Computed values

We ran GFN1-xTB (tight binding) on Si$_{3}$C$_{5}$ (P-43m) and found that its K$_{0}$ is 252 GPa. We ran DFT (PBE) on LAO (Imma) (remark: doubtful: the cell is unstable against strain in DFT) and found that its K$_{0}$ is 181 GPa. Experiment gives LaAlO3 (R-3c) a bulk modulus of 190 GPa.